When Li4LaMg4Al4 in I4/mmm is calculated with GGA-PBE, the E$_{f}$ is -0.17 eV per atom.
We ran r²SCAN on orthorhombic F$_{4}$Rh in Fdd2, no. 43 and found that its volume per atom is 12.6 A^3/atom.
When orthorhombic Be$_{3}$MgSe$_{6}$Zn$_{2}$ in C222, no. 21 is calculated with r2SCANh, the volume per atom is 20.2 A^3/atom.
We ran GGA-PBE on hexagonal Cs$_{3}$Sb in P6$_{3}$/mmc, no. 194 and found that its volume per atom is 57.8 A^3/atom.
When triclinic Ce$_{3}$Cs$_{5}$F$_{18}$Na$_{4}$ in P1, no. 1 is calculated with r2SCAN+U, the volume per atom is 19.3 A^3/atom.
We ran r2SCAN+rVV10 on monoclinic BeCa$_{2}$F$_{6}$ in C2, no. 5 and found that its calculated energy gap is 8.23 eV.
We ran a learned potential on cubic Fe$_{2}$IrSi in F$\bar{4}$3m, no. 216 and found that its MLIP-relaxed energy of the most stable alternative polymorph from a structure search relative to the MLIP-relaxed crystal is -15 meV per atom.
When monoclinic Cl$_{2}$O$_{2}$U in C2/m, no. 12 is calculated with r2SCAN+U, the magnetic moment per atom is 0.00 μB per atom.
When hexagonal AlEuSi in P6$_{3}$/mmc, no. 194 is calculated with r²SCAN, the calculated density is 5.02 g/cc, the decomposition energy (negative if stable) is 10 meV per atom, the energy of cohesion is 4.03 eV per atom and the DOS at E$_{F}$ is 0.54 per eV per atom.
When monoclinic As$_{2}$SeTe$_{2}$ in Cm, no. 8 is calculated with r2SCAN+D4, the calculated density is 4.71 g/cc and the decomposition energy (negative if stable) is 62 meV per atom.
When VMoO4F2 in P-1 is calculated with r2SCAN+rVV10, the E$_{f}$ is -2.49 eV per atom.
When Zn3MnTe4 in P-43m is calculated with r2SCAN+rVV10, the volume per atom is 28.9 A^3/atom.
When monoclinic MnNi$_{2}$O$_{4}$ in C2/m, no. 12 is calculated with r2SCAN+U, the E$_{f}$ is -1.41 eV per atom.
When Li2NiTcO4 in P2/c is calculated with r2SCAN+U, the volume per atom is 9.2 A^3/atom.
When monoclinic AuCsGa in P2$_{1}$/c, no. 14 is calculated with r²SCAN, the E$_{f}$ is -0.12 eV per atom.
We ran r2SCAN+D4 on Sb2Te3 in Pmm2 and found that its calculated density is 6.70 g/cc, its decomposition energy (negative if stable) is 156 meV per atom and its DOS at E$_{F}$ is 0.43 per eV per atom. When Sb2Te3 (R-3m) is measured, the density is 6.5 g/cm³ (300 K).
When LBO (B$_{3}$LiO$_{5}$) is calculated with DD-r2SCANH, the difference between the lowest direct and fundamental band gaps (E$_{dir}$ − E$_{g}$) in DD-r2SCANH is 0.00 eV.
When trigonal Ge$_{2}$Sb$_{2}$SeTe$_{4}$ in P3m1, no. 156 is calculated with HSE, the calculated E$_{g}$^dir is 0.74 eV. Experimentally, Ge2Sb2SeTe4 (alloy, R-3m) has a band gap of 0.59 eV (film, FTIR reflectance and ellipsometry).
When wurtzite CoO in P63mc is calculated with r2SCAN+U, the maximum local moment m$_{max}$ is 2.46 Bohr magnetons, the saturation magnetisation μ_0M_s is 0.00 T and the energy advantage of parallel spin alignment over the best alternative arrangement is -55.7 meV per magnetic atom. As measured, CoO (Fm-3m) has an ordered moment of 3.98 μB (for Co).
When SrMgGe in P4/nmm is calculated with GGA-PBE, the E$_{f}$ is -0.55 eV per atom.
When Cs2AgCl4 in Cmce is calculated with HSEsol, the calculated energy gap is 1.30 eV.
We ran r²SCAN on CsPS3 in Immm and found that its E$_{f}$ is -0.85 eV per atom.
We ran G0W0 from r2SCAN on rhombohedral AgCoF$_{3}$ in R$\bar{3}$c, no. 167 (start: r²SCAN) and found that its G0W0 quasiparticle band gap (r2SCAN starting point) is 3.18 eV, its minimum spin-conserving direct band gap (r2SCAN+G0W0) is 3.21 eV, its exchange splitting of the conduction band minimum from G0W0 on top of r2SCAN is 0.00 eV and its exchange splitting of the valence band maximum from G₀W₀ on top of r²SCAN is 0.00 eV.
When rhombohedral Au$_{3}$BiSe$_{3}$ in R3c, no. 161 is calculated with r2SCAN+D4, the E$_{f}$ is -0.17 eV per atom.